Calculated properties

Calculations on V2Mn4Ga3C3 (C2/c) with DFT (r2SCAN) yield a net moment of 0.00 μB/atom.

Calculations on Sr3Cr2O8 (C2) with r2SCAN+U yield a net moment of 0.15 μB/atom. As measured, Sr3Cr2O8 (monoclinic, orbitally ordered, C2/c) has a saturation moment per atom of 0.1515 μB (single crystal, in a saturating field, 1.5 K, pulsed high-field magnetisation).

With DFT (r2SCAN), we obtain for YSc2ZnC (P4/mmm) a net moment of 0.12 μB/atom.

With r2SCAN+U+rVV10, we obtain for RbLiMn2Br6 (C2/c) a net moment of 0.00 μB/atom.

Calculations on CaY2In (P4/mmm) with DFT (r2SCAN) yield a net moment of 0.00 μB/atom.

Calculations on MnPt4CuGa2 (P4/mmm) with DFT (r2SCAN) yield a net moment of 0.00 μB/atom.

With DFT (r2SCAN), we obtain for Mn2Ir6B (Fm-3m) a net moment of 0.00 μB/atom.

Calculations on Hf4Fe3Cu (P4/mmm) with DFT (r2SCAN) yield a net moment of 0.07 μB/atom.